Calculations on NaMg4Sc (F-43m) with SevenNet-0 (machine-learned potential) (remark: without LO-TO splitting) yield a highest optical phonon frequency at Γ of 275 cm-1.
Calculations on MgZn2SSe2 (P3m1) with DFT (PBEsol) (remark: without LO-TO splitting) yield a highest optical phonon frequency at Γ of 344 cm-1.
With DFT (PBEsol), we obtain for indium oxyfluoride (Fddd) (under +6.75% shear between [100] and [010]) (remark: without LO-TO splitting) a highest optical phonon frequency at Γ of 616 cm-1.
With PET-MAD-S 1.6 (machine-learned potential), we obtain for Ge5C3 (P-43m) (cell parameters taken from Si5C3) (remark: without LO-TO splitting) a highest optical phonon frequency at Γ of 744 cm-1.
With DFT (PBEsol), we obtain for AlBN2 (P-4m2) (ε_biax = +1% in the (110) plane) (remark: without LO-TO splitting) a highest optical phonon frequency at Γ of 931 cm-1.
Calculations on CuBiO3 (R-3c) with PBE+D3(BJ) (remark: without LO-TO splitting) yield a highest optical phonon frequency at Γ of 492 cm-1.
With MACE-MPA-0 (machine-learned potential), we obtain for a two-dimensional structure of zinc(II) oxide (remark: without LO-TO splitting) a highest optical phonon frequency at Γ of 370 cm-1.
With SevenNet-l3i5 (machine-learned potential), we obtain for VFeSb (F-43m) (cell parameters taken from NbFeSb) (remark: without LO-TO splitting) a highest optical phonon frequency at Γ of 208 cm-1.
With PET-MAD-S 1.6 (machine-learned potential), we obtain for Pd2GeBi (Cm) (remark: without LO-TO splitting) a highest optical phonon frequency at Γ of 194 cm-1.
With MACE-MPA-0 (machine-learned potential), we obtain for BaNi2GaSi (I4mm) (remark: without LO-TO splitting) a highest optical phonon frequency at Γ of 327 cm-1.
With DFT (PBEsol), we obtain for AgIn (P-6m2) (ε_biax = +3% in the (0001) plane) (remark: without LO-TO splitting) a highest optical phonon frequency at Γ of 153 cm-1.
With PW91, we obtain for ordered Mg0.5Cd0.5S0.5Te0.5 (P3m1) (ε_biax = +1% in the (0001) plane) (remark: without LO-TO splitting) a highest optical phonon frequency at Γ of 331 cm-1.
Calculations on Mg2HgS2Se (P3m1) (cell parameters taken from Cd2HgS2Se) with MACE-MPA-0 (machine-learned potential) (remark: without LO-TO splitting) yield a highest optical phonon frequency at Γ of 301 cm-1.
With GFN1-xTB (tight binding), we obtain for ordered Ge0.25Si0.75 (P-4m2) (ε_biax = -3% in the (001) plane) (remark: without LO-TO splitting) a highest optical phonon frequency at Γ of 457 cm-1. Experimentally, Ge0.25Si0.75 (diamond-type random alloy, Fd-3m) has a highest zone-centre phonon of 502 cm⁻¹ (film, 300 K, Raman scattering).
Calculations on a two-dimensional structure of gold monobromide (+1% equibiaxial in-plane strain) with DFT (PBE) (remark: without LO-TO splitting) yield a highest optical phonon frequency at Γ of 233 cm-1.
Calculations on silicon dioxide (P6322) (external pressure of 6 GPa) with PBEsol+D3(BJ) (remark: without LO-TO splitting) yield a highest optical phonon frequency at Γ of 1327 cm-1. Measurements on SiO2 (rutile (stishovite), P42/mnm) at ambient pressure find a highest zone-centre phonon of 967 cm⁻¹ (Raman scattering).